{"formula": "tetragonal Al₂AsPO₈", "sg": "#82", "xc": "DFT (LDA)", "remark": "doubtful", "directional harmonic mean hole mass ⟨1/mh*⟩⁻¹ [m0]": 8.408}
{"formula": "rhombohedral tungsten disulfide", "case": "nanosheet, 1 ML", "xc": "HSE03", "ionization energy [eV]": 5.99, "expt.": "WS2 (R3m): ionisation energy 5.74 eV (film, 1 layer)"}
{"formula": "monoclinic ordered Ge₁.₅Si₁.₅N₄", "sg": "#9", "case": "Sb atom occupying a Ge lattice site (SbGe) (site 1 of 3), 1 out of 6", "xc": "DFT-PBEsol", "cell spin magnetic moment [Bohr magnetons]": 0.944, "largest atomic spin magnetic moment [Bohr magnetons]": 0.181}
{"formula": "hexagonal InGaBiI", "sg": "#186", "case": "(10-10) facet, 4.4 Å thick film", "xc": "DFT-PBE", "surface energy γ [J/m²]": 0.12}
{"formula": "trigonal Rb₄IrCuC₄", "sg": "#164", "xc": "MACE-MPA-0 (machine-learned potential)", "elastic constant C44 [GPa]": 4.91}
{"formula": "trigonal ordered Cd₀.₅Hg₀.₅Se", "sg": "#156", "case": "(11-20) facet, 6.6 Å thick film", "xc": "PBE+D3(BJ)", "remark": "doubtful: it includes the strain energy of another functional's geometry", "surface energy γ [J/m²]": 0.36}
{"formula": "monoclinic antimony", "sg": "#12", "case": "substitutional Ge (GeSb), biaxial ε∥ = +0.75% on (11-20), 6.25% Ge", "xc": "DFT-PBEsol", "cell parameter a [Å]": 7.527, "unit-cell parameter b [Å]": 4.230, "c-axis length [Å]": 4.474, "average distance from the impurity site to the 6 nearest atoms [Å]": 3.017, "atomic volume change ΔΩ/Ω0 [%]": -1.945}
{"formula": "monoclinic ordered In₀.₅Ga₀.₅AlPN", "sg": "#6", "xc": "MACE-MPA-0 (machine-learned potential)", "longitudinal sound velocity vl (polycrystalline) [km s⁻¹]": 6.063, "shear sound speed (polycrystalline) [km s⁻¹]": 3.049, "ΘD (elastic) [K]": 402.1}
{"formula": "monoclinic FeMoSi₂", "sg": "#4", "xc": "PW91", "net spin moment [μ_B/atom]": 0.19}
{"formula": "In5AlP6", "sg": "Pm", "xc": "DFT-PBE", "cell parameter a [Å]": 7.199, "unit-cell parameter b [Å]": 4.158, "c-axis length [Å]": 10.18}
{"formula": "GeSiO4", "sg": "P21", "case": "neutral Si vacancy, 24-atom cell", "xc": "HSE06@PBE", "calculated energy separation between the highest filled and lowest empty states [eV]": 2.415, "cell spin magnetic moment [Bohr magnetons]": 4, "largest atomic spin magnetic moment [Bohr magnetons]": 0.588}
{"formula": "monoclinic ordered CrTiHf₀.₅Zr₀.₅N₃", "sg": "#5", "xc": "DFT-PBE", "calculated energy band gap [eV]": 0.00}
{"formula": "hexagonal tungsten carbide", "sg": "#186", "case": "(10-10) facet, 10.8 Å thick film", "xc": "DFT-PBE", "surface energy γ [J/m²]": 1.69, "expt.": "WC (P-6m2): mean surface energy 2.8 J/m²"}
{"formula": "NiAs-type CrTe", "sg": "P63/mmc", "case": "(11-20) surface, 8.1 Å film", "xc": "DFT (LDA)", "work function Φ [eV]": 4.47}
{"formula": "orthorhombic ordered W₀.₅Mo₀.₅Se₂", "sg": "#59", "case": "nanosheet, 3-layer", "xc": "DFT-PBE", "ionization energy [eV]": 4.94}
{"formula": "chalcopyrite Ga₀.₅Al₀.₅N", "case": "Zn atom occupying an Al lattice site (ZnAl), 1 out of 8", "xc": "DFT-PBE", "cell parameter a [Å]": 4.470, "c-axis length [Å]": 9.050, "average distance from the impurity site to the 4 nearest atoms [Å]": 2.022, "atomic volume change ΔΩ/Ω0 [%]": 0.961}
{"formula": "rock salt cadmium sulphide", "case": "(001) facet, 10.8 Å thick film", "xc": "LAK", "remark": "doubtful: it includes the strain energy of another functional's geometry", "surface energy γ [J/m²]": 0.30}
{"formula": "Mg2Cd2Se3Te", "sg": "P3m1", "case": "(11-20) surface, 8.8 Å film", "xc": "DFT-PBE", "mean nearest-neighbour distance [Å]": 2.606, "separation of the film's two opposite outermost atomic planes [Å]": 7.448, "shortest interatomic distance d_min [Å]": 2.505}
{"formula": "hexagonal tungsten sulfoselenide", "sg": "#187", "case": "neutral Se-on-W antisite defect (SeW) (next to 6 Se), simulation box of 24 atoms", "xc": "PBE+D3(BJ)", "remark": "doubtful", "cell spin magnetic moment [Bohr magnetons]": 0.001, "largest atomic spin magnetic moment [Bohr magnetons]": 0.000}
{"formula": "C54-titanium disilicide", "case": "neutral Si-on-Ti antisite defect (SiTi), simulation box of 36 atoms", "xc": "DFT-PBE", "average DOS within approximately ±0.4 eV of the Fermi level [states/eV per atom]": 0.406}
{"formula": "orthorhombic Li₃PS₂Se₂", "sg": "#42", "case": "(110) facet, 11.6 Å thick film", "xc": "HSE06@PBE", "remark": "doubtful: the step to a band edge, which was taken from another method's bands, may not hold here", "ionization energy [eV]": 6.59}
{"formula": "Sn3SSe5", "sg": "Cm", "xc": "r2SCAN+D3(BJ)", "directional harmonic mean hole mass ⟨1/mh*⟩⁻¹ [m0]": 0.442}
{"formula": "hexagonal SrZn₂Cu₃", "sg": "#191", "xc": "DFT-PBE", "average DOS within approximately ±0.4 eV of the Fermi level [states/eV per atom]": 0.377}
{"formula": "monoclinic CoCu", "sg": "#10", "case": "(001) facet, 18.2 Å thick film", "xc": "DFT-PBE", "net spin moment [μ_B/atom]": 0.81}